compound & symmetry & case & theory & result & measured \\
\hline
Mn2CoAl3 & P4/mmm & - & PET-OMat-S (machine-learned potential) & shear modulus (Hill average) 91.58 GPa; Young's modulus (Hill average) 228.4 GPa; elastic constant C11 307.2 GPa; elastic constant C12 73.98 GPa; elastic constant C13 111.9 GPa; elastic constant C33 174.5 GPa & - \\
Bi$_{2}$AgCa & P4/nmm & - & PET-MAD-S 1.6 (machine-learned potential) & shear modulus (Hill average) 16.69 GPa; Young's modulus (Hill average) 44.54 GPa; elastic constant C11 73.85 GPa; elastic constant C12 42.37 GPa; elastic constant C13 34.53 GPa; elastic constant C33 48.06 GPa & - \\
Ti3Mo2Ru5 & P4/mmm & - & MACE-MPA-0 (machine-learned potential) & shear modulus (Hill average) 95.89 GPa; Young's modulus (Hill average) 255.4 GPa; elastic constant C11 418.8 GPa; elastic constant C12 138.7 GPa; elastic constant C13 196.7 GPa; elastic constant C33 375.7 GPa & - \\
GaZnNi$_{4}$Hf$_{2}$ & P$\bar{3}$m1 & - & PET-OMat-S (machine-learned potential) & shear modulus (Hill average) 61.92 GPa; Young's modulus (Hill average) 164.3 GPa; elastic constant C11 247.0 GPa; elastic constant C12 126.7 GPa; elastic constant C13 105.5 GPa; elastic constant C33 254.4 GPa & - \\
Mg2PdAl & P63/mmc & - & EAM (force field) & shear modulus (Hill average) 17.94 GPa; Young's modulus (Hill average) 49.05 GPa; elastic constant C11 100.9 GPa; elastic constant C12 72.61 GPa; elastic constant C13 39.42 GPa; elastic constant C33 71.98 GPa & - \\
RhCoZrMg & P$\bar{4}$2m & - & MACE-MPA-0 (machine-learned potential) & shear modulus (Hill average) 53.18 GPa; Young's modulus (Hill average) 139.7 GPa; elastic constant C11 184.2 GPa; elastic constant C12 106.8 GPa; elastic constant C13 90.74 GPa; elastic constant C33 180.9 GPa & - \\
PdSr$_{2}$H$_{4}$ & I4/mmm & - & PET-MAD-S 1.6 (machine-learned potential) & shear modulus (Hill average) 21.34 GPa; Young's modulus (Hill average) 53.89 GPa; elastic constant C11 84.87 GPa; elastic constant C12 10.80 GPa; elastic constant C13 18.99 GPa; elastic constant C33 73.32 GPa & - \\
SnNiLa & P6$_{3}$/mmc & - & PET-OMat-S (machine-learned potential) & shear modulus (Hill average) 10.47 GPa; Young's modulus (Hill average) 29.78 GPa; elastic constant C11 95.65 GPa; elastic constant C12 88.74 GPa; elastic constant C13 58.21 GPa; elastic constant C33 55.21 GPa & - \\
Hf$_{3}$CaSr$_{2}$O$_{9}$ & Pm & - & MACE-MPA-0 (machine-learned potential) & shear modulus (Hill average) 89.89 GPa; Young's modulus (Hill average) 226.7 GPa; Poisson's ratio (Hill average) 0.261; longitudinal speed of sound in a polycrystal 6.173 km/s; transverse speed of sound in a polycrystal 3.512 km/s; elastic Debye temperature 487.0 K & - \\
MgNaAsI$_{6}$ & P312 & - & PBEsol & shear modulus (Hill average) 7.05 GPa; Young's modulus (Hill average) 18.46 GPa; elastic constant C11 33.82 GPa; elastic constant C12 14.32 GPa; elastic constant C13 8.94 GPa & - \\
Y4PdO7 & C2/m & - & SevenNet-0 (machine-learned potential) & shear modulus (Hill average) 31.14 GPa; Young's modulus (Hill average) 86.25 GPa; Poisson's ratio (Hill average) 0.385; longitudinal speed of sound in a polycrystal 5.359 km/s; transverse speed of sound in a polycrystal 2.316 km/s; elastic Debye temperature 325.7 K & - \\
In$_{4}$TlI$_{5}$ & R$\bar{3}$m & - & PBEsol & shear modulus (Hill average) 7.29 GPa; Young's modulus (Hill average) 19.26 GPa; elastic constant C11 27.97 GPa; elastic constant C12 9.75 GPa; elastic constant C13 16.16 GPa & - \\
SmAgS$_{2}$ & R$\bar{3}$m & - & MACE-MPA-0 (machine-learned potential) & shear modulus (Hill average) 15.33 GPa; Young's modulus (Hill average) 42.21 GPa; elastic constant C11 105.8 GPa; elastic constant C12 49.89 GPa; elastic constant C13 39.49 GPa; elastic constant C33 64.35 GPa & - \\
Co$_{6}$RhRu & Pmm2 & - & MACE-MPA-0 (machine-learned potential) & shear modulus (Hill average) 106.5 GPa; Young's modulus (Hill average) 273.1 GPa; Poisson's ratio (Hill average) 0.282; longitudinal speed of sound in a polycrystal 6.003 km/s; transverse speed of sound in a polycrystal 3.310 km/s; elastic Debye temperature 481.0 K & - \\
HfNbV2N4 & P4/mmm & - & PET-OMat-S (machine-learned potential) & shear modulus (Hill average) 139.6 GPa; Young's modulus (Hill average) 355.9 GPa; elastic constant C11 449.7 GPa; elastic constant C12 233.7 GPa; elastic constant C13 107.1 GPa; elastic constant C33 572.2 GPa & - \\
FeNaRb$_{2}$Br$_{6}$ & Fm$\bar{3}$m & at the lattice parameters of Cs$_{2}$NaFeBr$_{6}$ & PET-OMat-S (machine-learned potential) & shear modulus (Hill average) 7.23 GPa; Young's modulus (Hill average) 18.82 GPa; elastic constant C11 26.69 GPa; elastic constant C12 10.43 GPa; elastic constant C44 6.68 GPa; Poisson's ratio (Hill average) 0.302 & - \\
V11Cu & Immm & - & PBEsol & shear modulus (Hill average) 43.35 GPa; Young's modulus (Hill average) 121.0 GPa; Poisson's ratio (Hill average) 0.396; longitudinal speed of sound in a polycrystal 6.108 km/s; transverse speed of sound in a polycrystal 2.537 km/s; elastic Debye temperature 365.1 K & - \\
Pb$_{3}$PdSr & I4mm & - & r2SCAN & shear modulus (Hill average) 5.06 GPa; Young's modulus (Hill average) 14.70 GPa; elastic constant C11 55.00 GPa; elastic constant C12 52.50 GPa; elastic constant C13 47.61 GPa; elastic constant C33 65.99 GPa & - \\
Ni$_{6}$Pt$_{2}$Fe$_{6}$CoV & Cm & - & PET-OMat-S (machine-learned potential) & shear modulus (Hill average) 74.32 GPa; Young's modulus (Hill average) 196.0 GPa; Poisson's ratio (Hill average) 0.319; longitudinal speed of sound in a polycrystal 5.212 km/s; transverse speed of sound in a polycrystal 2.688 km/s; elastic Debye temperature 391.6 K & - \\
radium oxide (RaO) & P6$_{3}$/mmc & - & GAM & shear modulus (Hill average) 21.63 GPa; Young's modulus (Hill average) 57.48 GPa; energy relative to the rocksalt structure 35.38 meV/atom; Poisson's ratio (Hill average) 0.329; longitudinal speed of sound in a polycrystal 3.188 km/s & - \\
Sn$_{2}$TiWTe$_{8}$ & C2/m & - & PET-OMAD-S (machine-learned potential) & shear modulus (Hill average) 8.61 GPa; Young's modulus (Hill average) 22.60 GPa; Poisson's ratio (Hill average) 0.313; longitudinal speed of sound in a polycrystal 2.158 km/s; transverse speed of sound in a polycrystal 1.126 km/s; elastic Debye temperature 120.2 K & - \\
copper(I) dicyanamide (CuC$_{2}$N$_{3}$) & Cmcm & - & rVV10 & shear modulus (Hill average) 5.18 GPa; Young's modulus (Hill average) 14.26 GPa; Poisson's ratio (Hill average) 0.378 & - \\
zinc-blende GaN & F-43m & - & PBEsol & shear modulus (Hill average) 106.9 GPa; Young's modulus (Hill average) 269.7 GPa; elastic constant C11 271.1 GPa; elastic constant C12 146.9 GPa; elastic constant C44 153.8 GPa & C11 285 GPa (4.7 K, picosecond acoustics); GaN (F-43m): Young's modulus 293 GPa (film, Berkovich nanoindentation), C12 149 GPa (film, 515 nm, 295 K, surface Brillouin scattering), C44 157.7 GPa (film, 515 nm, 295 K, surface Brillouin scattering); GaN (P63mc): shear modulus 118 GPa \\
SnCoMg & P4/nmm & - & PET-OMat-S (machine-learned potential) & shear modulus (Hill average) 32.44 GPa; Young's modulus (Hill average) 84.76 GPa; elastic constant C11 127.7 GPa; elastic constant C12 35.21 GPa; elastic constant C13 46.54 GPa; elastic constant C33 148.4 GPa & - \\